Calculated properties

tetragonal HfO<sub>8</sub>Si<sub>2</sub>Sn [I-4m2, no. 119], antimony at the silicon position (site 2 of 2), 1 in 6; GGA-PBEsol; total spin magnetic moment of the cell 0.999 μB; largest single-site spin moment (m<sub>max</sub>) 0.212 μB
gamma-HMnO<sub>2</sub>, chlorine at the oxygen position (3-fold site), 1 in 16; HSEsol (remark: doubtful); computed widest band gap in the vicinity of the Fermi level 0.742 eV
tetragonal Al<sub>3</sub>Co [P4/mmm, no. 123], (110) surface plane, 9.7 Å film; LDA; vacuum work function 4.68 eV
rhombohedral GaInNSb [R3m, no. 160]; PET-OMat-S (machine-learned potential); cell volume per atom 22.4 A^3/atom
trigonal ordered HfTe<sub>0.5</sub>Se<sub>1.5</sub> [P-3m1, no. 164], nanosheet, 1 layer; GGA-PBEsol; computed band-gap energy 0.00 eV
triclinic ordered Ga<sub>0.5</sub>Al<sub>0.5</sub>As [P1, no. 1], lead at the aluminum position (site 1 of 3), 1 in 6; PET-OMat-S (machine-learned potential); ΔE<sub>sub</sub> 1.77 eV
PbSnSb2 [R3m], (11-20) surface, 8.3 Å film; LDA; vacuum work function 4.10 eV
orthorhombic AlAs<sub>2</sub>Ga<sub>4</sub>Sb<sub>3</sub> [Imm2, no. 44]; MACE-MPA-0 (machine-learned potential); formation energy -0.23 eV atom⁻¹
MgCd3S2Se2 [Cm]; PET-OMat-S (machine-learned potential); bulk modulus B<sub>0</sub> 49 GPa
In4P2AsSb [Cm], (010) surface, 6.6 Å film; r²SCAN; electron affinity 4.43 eV
t-O<sub>2</sub>Zr, (100) surface plane, 7.1 Å film; LDA; ionization energy 6.04 eV
tetragonal SSeSn [I4<sub>1</sub>md, no. 109], (110) surface plane, 5.3 Å film; HSE; computed band-gap energy 1.63 eV; vs measured: SSeSn (alloy, P-3m1): band gap 1.59 eV (nanostructure, diffuse reflectance)
orthorhombic Mg<sub>6</sub>SiSn<sub>2</sub> [Immm, no. 71]; LDA (remark: doubtful: it includes the strain energy of another functional's geometry); formation energy -0.15 eV atom⁻¹
ilmenite MgO<sub>3</sub>Ti, lithium at the magnesium position, 1 in 8; HSEsol; computed widest band gap in the vicinity of the Fermi level 4.820 eV; computed energy gap between occupied and unoccupied states 0.000 eV; total spin magnetic moment of the cell 1 μB; largest single-site spin moment (m<sub>max</sub>) 0.099 μB; vs measured: undoped MgO3Ti (geikielite, R-3): band gap 3.7 eV
tetragonal I<sub>2</sub>Pb [P4<sub>2</sub>/mnm, no. 136]; MACE-MPA-0 (machine-learned potential); formation energy -0.79 eV atom⁻¹; vs measured: I2Pb (P-3m1): formation enthalpy -175.48 kJ/mol (298 K)
monoclinic ordered WS<sub>1.5</sub>Se<sub>0.5</sub> [Pm, no. 6], nanosheet, 1 layer; PBE+D3(BJ); computed band-gap energy 1.82 eV
monoclinic Pt<sub>2</sub>S<sub>3</sub>Se<sub>3</sub>Sn [Cm, no. 8]; LDA; cell volume per atom 20.2 A^3/atom
rhombohedral CdSSeZn [R3m, no. 160], (11-20) surface plane, 6.0 Å film; PBE+D3(BJ); ionization energy 5.77 eV
hexagonal AgAsBa [P6<sub>3</sub>/mmc, no. 194], (11-20) surface plane, 9.1 Å film; GGA-PBEsol; ionization energy 3.44 eV
L11 CuNi; GGA-PBE; average Fermi velocity 3.479 10⁵ m/s
rhombohedral Al<sub>4</sub>CoNi<sub>3</sub> [R-3m, no. 166], ruthenium at the cobalt position, 1 in 4; GGA-PBEsol; density of states within about 0.4 eV of the Fermi energy 0.507 states/eV per atom
triclinic ordered Sb<sub>2</sub>S<sub>0.5</sub>Te<sub>2.5</sub> [P1, no. 1]; PBE+D3(BJ); lattice parameter along the a axis 4.211 angstrom; lattice parameter b 7.273 angstrom; lattice constant c 10.18 angstrom
Pd2LiBi [Fm-3m], (110) surface, 9.1 Å film; SevenNet-l3i5 (machine-learned potential); surface energy γ 0.35 J/m2
trigonal AlGa<sub>5</sub>N<sub>6</sub> [P3m1, no. 156], carbon at the nitrogen position (site 5 of 6), 1 in 24; GGA-PBEsol; lattice parameter along the a axis 3.174 angstrom; lattice constant c 15.53 angstrom; average distance from the impurity site to the 4 nearest atoms 1.958 angstrom; ΔV/V (per-atom volumes) 0.652 %